Calculated properties

W2TeO9 in Cmmm, orthorhombic; DFT (LDA) (remark: doubtful: it includes the strain energy of another functional's geometry); enthalpy of formation -2.00 eV atom⁻¹
Cs2PbF6 in Fm-3m, cubic; DFT-r2SCAN; cell volume per atom 21.8 Å³ per atom
RbNiCl3 in P63/mmc; DFT-PBE; cell volume per atom 26.0 Å³ per atom [expt.: volume = 24.74 Å³/atom (diffraction)]
Y2Ni8GaAl in Cmmm; PET-OMat-S (machine-learned potential) (remark: without LO-TO splitting); ω_max(Γ) 401 cm-1
Cs2PbGeI6 in Fm-3m, cubic; DFT-r2SCAN; elastic tensor component C44 6.30 GPa; Poisson's ratio from the Hill-averaged bulk and shear moduli 0.275; polycrystalline longitudinal sound velocity 2.591 km/s; polycrystalline transverse sound velocity 1.443 km/s; elastic-constant Debye temperature TD 133.3 K
Sr2HfZrO6 in Pmm2, orthorhombic; MACE-MPA-0 (machine-learned potential); cell volume per atom 14.6 Å³ per atom
Mg2SrSn2S5 in I4/mmm, tetragonal; DFT-PBE; ρ 3.825 g/cm3; nearest-neighbor distance averaged over all atoms 2.641 Å; cell parameter a 4.069 Å; lattice constant c 28.00 Å; mean bond length between the Sr site and its 6 nearest neighbours 2.965 Å
Li3AsO4 in Pmn21, orthorhombic, +2.4% strain applied along the [001] axis; SCAN; me* 0.60 m0
RuCoNi2Si8 in Cm, +1% uniaxial strain along [100]; DFT-PBEsol; cell volume per atom 13.3 Å³ per atom
AgIn2Sn in R3m, rhombohedral; DFT-PBEsol; near-Fermi-level density of states (DOS, window half-width ≈ 0.2 eV) 0.426 states/eV per atom
ε-FeSi; DFT-PBE (remark: without LO-TO splitting); ω_max(Γ) 462 cm-1 [expt.: highest zone-centre phonon = 454 cm⁻¹ (cubic B20, single crystal, 4 K, far-infrared reflectivity)]
MgZnO2 in P3m1, at 16 GPa; DFT-PBEsol; relative change in volume ΔV/V0 -13.81 %